Task: estimate the MACE-MPA-0 (machine-learned potential) result for O3-CoLiO2 (+3% biaxial strain in (0001), no Poisson relaxation).
Answer: energy difference ΔE with respect to the unstrained lattice 15.83 meV per atom and average in-plane normal stress (+ tensile, − compressive) 8.560 GPa

Task: estimate the DFT-PBEsol result for Cd4Mg2S3Se3 in P3m1 (6 GPa).
Answer: theoretical band gap 1.15 eV

Task: estimate the PBE+D3(BJ) result for γ-InSe in R3m.
Answer: lattice parameter a 4.037 Å, cell length c 24.90 Å, crystallographic density D_x 5.492 g/cm³, mean nearest-neighbour distance 2.661 Å, shortest In nearest-neighbour distance 2.660 Å and first-shell In bond distance (max.) 2.793 Å
In experiments on it, a = 4 Å (rhombohedral, X-ray diffraction) and the density is 5.59 g/cm³ (rhombohedral).

Q: What does DFT-PBE give for NaCrSe2 in R-3m?
A: The magnetic moment is 0.75 Bohr magnetons per atom.
Experiment gives it a saturation moment per atom of 0.75 μB (single crystal, in a saturating field, 2 K, SQUID magnetometry).

Q: What does PET-OMat-S (machine-learned potential) give for Mg3AsH3 in Pm-3m?
A: The B_0 is 49 GPa.

Q: What does rigid-ion Morse (force field) give for body-centered tetragonal ZnO?
A: The isotropic shear modulus μ (Hill approximation) is 29.05 GPa, the VRH Young's modulus is 81.43 GPa, the single-crystal elastic constant C11 is 141.8 GPa, the single-crystal elastic constant C12 is 121.4 GPa, the single-crystal elastic constant C13 is 132.7 GPa and the single-crystal elastic constant C33 is 236.0 GPa.
In the lab, ZnO (P63mc) shows a Young's modulus of 120 GPa (303 K). In the lab, ZnO (zincite, P63mc) shows a shear modulus of 44.2 GPa (polycrystal, 298 K, 99% dense, ultrasonic interferometry).

Task: estimate the DFT-PBE result for ordered PtGe0.5Si0.5 in Pmc21.
Answer: volume per atom 16.2 Å3/atom

Task: estimate the r2SCAN+rVV10 result for SnGe3Si2N8 in Pm (+2.25% shear, axes [001] and [010]) (remark: doubtful).
Answer: hole eff. mass (directional harmonic avg.) 1.823 m₀

Q: What does PET-OMAD-S (machine-learned potential) give for InBBi2 in R3m?
A: The volume per atom is 26.5 Å3/atom.

Q: What does DFT-r2SCAN give for CrNaO2 in C2/m (under uniaxial strain of +1.5% in the [001] direction)?
A: The effective mass of electrons is 1.16 m₀.

Q: What does DFT-PBEsol give for LuYSi2O7 in C2/m (-1.5% biaxial strain in (100), no Poisson relaxation)?
A: The hole eff. mass (directional harmonic avg.) is 2.880 m₀, the energy difference ΔE with respect to the unstrained lattice is 6.891 meV per atom and the average in-plane normal stress (+ tensile, − compressive) is -5.456 GPa.

Task: estimate the DFT-r2SCAN result for ordered Ta0.25Nb0.75W in Cmmm.
Answer: theoretical band gap 0.00 eV

Q: What does DFT-r2SCAN give for ScCuSTe in Pmm2 (-3% uniaxial strain along [001]) (remark: without LO-TO splitting)?
A: The ω_max(Γ) is 369 1/cm.

Q: What does PBE0@PBE give for MgO (biaxial ε_∥ = +2.4%, (001) plane)?
A: The theoretical band gap is 6.54 eV.
When unstrained MgO (Fm-3m) is measured, the band gap is 7.77 eV.

Q: What does PET-OMat-S (machine-learned potential) give for TaTiC2 in P4/mmm?
A: The volume per atom is 10.7 Å3/atom.

Task: estimate the HSE06@PBE result for InOF in Fddd.
Answer: theoretical band gap 2.86 eV